At the HSE06 level, CuRhO$_2$ (P6$_3$/mmc, hexagonal) (temperature: 300) shows a largest principal value of the lattice thermal conductivity tensor at 300 K (HSE06, phonon BTE) of 120.65 W m-1 K-1, an isotropic average of κ$_l$ at 300 K in the absence of isotopic disorder (HSE06 Boltzmann transport calculation) of 123.73 W m-1 K-1, a fraction of the scattering of heat-carrying phonons arising from four-phonon (4ph) processes in an HSE06 Boltzmann transport calculation at 300 K of 9.0 %, a Λ at κ$_{cum}$/κ$_L$ = 0.5 (HSE06 phonon BTE, 300 K) of 164.5 nm, an a-axis lattice thermal conductivity at 300 K (BTE, HSE06) of 120.65 W m-1 K-1 and a lattice thermal conductivity κ$_b$ at 300 K from HSE06 BTE calculations of 120.65 W m-1 K-1.
At the HSE06 level, Y2O3 (R-3c) (temperature: 300) shows a largest principal value of the lattice thermal conductivity tensor at 300 K (HSE06, phonon BTE) of 13.35 W m-1 K-1, an isotropic average of κ$_l$ at 300 K in the absence of isotopic disorder (HSE06 Boltzmann transport calculation) of 13.07 W m-1 K-1, a fraction of the scattering of heat-carrying phonons arising from four-phonon (4ph) processes in an HSE06 Boltzmann transport calculation at 300 K of 3.0 %, a Λ at κ$_{cum}$/κ$_L$ = 0.5 (HSE06 phonon BTE, 300 K) of 95.4 nm, an a-axis lattice thermal conductivity at 300 K (BTE, HSE06) of 13.35 W m-1 K-1 and a lattice thermal conductivity κ$_b$ at 300 K from HSE06 BTE calculations of 13.35 W m-1 K-1. In experiments on Y2O3 (Ia-3), the thermal conductivity is 14.8 W/(m K) (polycrystal, 99.99% dense, 295 K, laser flash).
According to HSE06, Ni(NO$_3$)$_2$ (Pa$\bar{3}$, cubic) (temperature: 300) (remark: without scattering by spins) has a largest principal value of the lattice thermal conductivity tensor at 300 K (HSE06, phonon BTE) of 1.98 W m-1 K-1, an isotropic average of κ$_l$ at 300 K in the absence of isotopic disorder (HSE06 Boltzmann transport calculation) of 1.98 W m-1 K-1, an a-axis lattice thermal conductivity at 300 K (BTE, HSE06) of 1.98 W m-1 K-1, a lattice thermal conductivity κ$_b$ at 300 K from HSE06 BTE calculations of 1.98 W m-1 K-1 and a lattice part of the thermal conductivity parallel to c at 300 K (Boltzmann transport theory, HSE06 hybrid DFT) of 1.98 W m-1 K-1.
According to HSE06, Mg$_2$FeGaAl$_2$O$_8$ (Imm2, orthorhombic) (temperature: 300) (remark: without scattering by spins) has a largest principal value of the lattice thermal conductivity tensor at 300 K (HSE06, phonon BTE) of 34.74 W m-1 K-1, an isotropic average of κ$_l$ at 300 K in the absence of isotopic disorder (HSE06 Boltzmann transport calculation) of 33.40 W m-1 K-1, an a-axis lattice thermal conductivity at 300 K (BTE, HSE06) of 31.97 W m-1 K-1, a lattice thermal conductivity κ$_b$ at 300 K from HSE06 BTE calculations of 31.98 W m-1 K-1 and a lattice part of the thermal conductivity parallel to c at 300 K (Boltzmann transport theory, HSE06 hybrid DFT) of 34.74 W m-1 K-1.